{"compound": "TaWS2Se2", "space_group": "P-6m2", "system": "neutral Se vacancy, 24-atom cell", "method": "r²SCAN+D3(BJ)", "remark": "doubtful", "DOS near E_F (about ±0.4 eV) [states/eV per atom]": 0.394}
{"compound": "monoclinic Pt3Se2Te4", "space_group": "Cm", "method": "r²SCAN", "DOS near E_F (about ±0.4 eV) [states/eV per atom]": 0.280}
{"compound": "monoclinic ordered PtNi3Ge0.5Si1.5", "space_group": "Pm", "method": "r²SCAN+SOC", "DOS near E_F (about ±0.4 eV) [states/eV per atom]": 0.364}
{"compound": "MnP-type NiSi", "space_group": "Pnma", "system": "Ti-for-Ni substitution (TiNi), 1 of 16 replaced", "method": "r²SCAN", "DOS near E_F (about ±0.4 eV) [states/eV per atom]": 0.348}
{"compound": "CdGeAs2", "space_group": "Amm2", "method": "r²SCAN", "DOS near E_F (about ±0.4 eV) [states/eV per atom]": 0.255}
{"compound": "tetragonal Lu2Pd2Pb", "space_group": "P4/mbm", "method": "GGA-PBEsol", "DOS near E_F (about ±0.4 eV) [states/eV per atom]": 0.508}
{"compound": "ferrite (Fe)", "method": "r²SCAN", "DOS near E_F (about ±0.4 eV) [states/eV per atom]": 0.777, "near-E_F spin polarization [%]": -64.88, "largest local spin magnetic moment μ_spin [Bohr magnetons]": 2.715, "expt.": "ordered moment 2.2 μB (bcc, for Fe, 0 K, neutron diffraction)"}
{"compound": "tetragonal NbC", "space_group": "I4/mmm", "system": "-0.8% biaxial strain in the (001) plane", "method": "rev-vdW-DF2", "DOS near E_F (about ±0.4 eV) [states/eV per atom]": 0.354}
{"compound": "hexagonal MnVC2", "space_group": "P-6m2", "system": "neutral vanadium vacancy (Vac_V), supercell size: 36 atoms", "method": "GGA-PBE", "DOS near E_F (about ±0.4 eV) [states/eV per atom]": 0.414}
{"compound": "rhombohedral Al2NP", "space_group": "R-3m", "system": "Se-for-P substitution (SeP), 1 of 7 replaced", "method": "GGA-PBE", "DOS near E_F (about ±0.4 eV) [states/eV per atom]": 0.205}
{"compound": "rhombohedral Sn2CGe", "space_group": "R3m", "method": "GGA-PBEsol", "DOS near E_F (about ±0.4 eV) [states/eV per atom]": 0.205}
{"compound": "cubic FeCo3", "space_group": "Fm-3m", "method": "GGA-PBEsol", "DOS near E_F (about ±0.4 eV) [states/eV per atom]": 1.273, "near-E_F spin polarization [%]": -72.54, "largest local spin magnetic moment μ_spin [Bohr magnetons]": 2.572, "enthalpy of mixing ΔH_mix with respect to pure Im-3m iron and Im-3m cobalt [meV per atom]": -25.96}
{"compound": "Co2Al5", "space_group": "P63/mmc", "system": "neutral Al-on-Co antisite (6-fold site), 28-atom cell", "method": "GGA-PBEsol", "DOS near E_F (about ±0.4 eV) [states/eV per atom]": 0.336}
{"compound": "monoclinic Hf4ZrSc3Si4Ge4", "space_group": "Cm", "method": "DFT-LDA", "DOS near E_F (about ±0.4 eV) [states/eV per atom]": 0.438}
{"compound": "tetragonal Ba2LaCu2TaO8", "space_group": "P4/mmm", "method": "GGA-PBE", "DOS near E_F (about ±0.4 eV) [states/eV per atom]": 0.158}
{"compound": "Fe2Co3Ni3", "space_group": "P4mm", "method": "GGA-PBEsol", "DOS near E_F (about ±0.4 eV) [states/eV per atom]": 0.927, "near-E_F spin polarization [%]": -43.41, "largest local spin magnetic moment μ_spin [Bohr magnetons]": 2.689}
{"compound": "hexagonal CoNi", "space_group": "P-6m2", "system": "Ir-for-Co substitution (IrCo), 1 of 18 replaced", "method": "r²SCAN", "DOS near E_F (about ±0.4 eV) [states/eV per atom]": 0.959, "near-E_F spin polarization [%]": -69.21, "total spin moment m_s of the cell [Bohr magnetons]": 43.52, "largest local spin magnetic moment μ_spin [Bohr magnetons]": 1.891}
{"compound": "tetragonal FeO", "space_group": "P42/mmc", "method": "GGA-PBE", "remark": "not the ground state", "DOS near E_F (about ±0.4 eV) [states/eV per atom]": 0.999, "near-E_F spin polarization [%]": -65.57, "largest local spin magnetic moment μ_spin [Bohr magnetons]": 1.852, "expt.": "FeO (Fm-3m): ordered moment 4.03 μB (for Fe, for the composition Fe₀.₉₉O, at 8 K, by neutron diffraction, on a powder)"}
{"compound": "tetragonal Ti2AgCu", "space_group": "P4mm", "system": "Nb-for-Ti substitution (NbTi) (next to 2 Ag, 4 Cu and 8 Ti), 1 of 16 replaced", "method": "r²SCAN", "DOS near E_F (about ±0.4 eV) [states/eV per atom]": 0.566}
{"compound": "trigonal ZrTa2C3", "space_group": "P-3m1", "system": "neutral C vacancy (VC) (next to 3 Ta and 3 Zr), supercell size: 24 atoms", "method": "r²SCAN", "DOS near E_F (about ±0.4 eV) [states/eV per atom]": 0.291}
{"compound": "cubic TaC", "space_group": "F-43m", "method": "MS2", "DOS near E_F (about ±0.4 eV) [states/eV per atom]": 0.355}
{"compound": "tetragonal WSi2", "space_group": "I4/mmm", "method": "revPBE", "DOS near E_F (about ±0.4 eV) [states/eV per atom]": 0.134}
{"compound": "Ru3Rh2Al5", "space_group": "C2/m", "system": "Sn substituting for Al (next to 4 Rh and 4 Ru), 20% Sn", "method": "r²SCAN", "DOS near E_F (about ±0.4 eV) [states/eV per atom]": 0.250}
{"compound": "monoclinic Fe2CoPt2Mn2Ni", "space_group": "C2/m", "method": "r²SCAN", "DOS near E_F (about ±0.4 eV) [states/eV per atom]": 0.658, "near-E_F spin polarization [%]": -54.34, "largest local spin magnetic moment μ_spin [Bohr magnetons]": 3.728}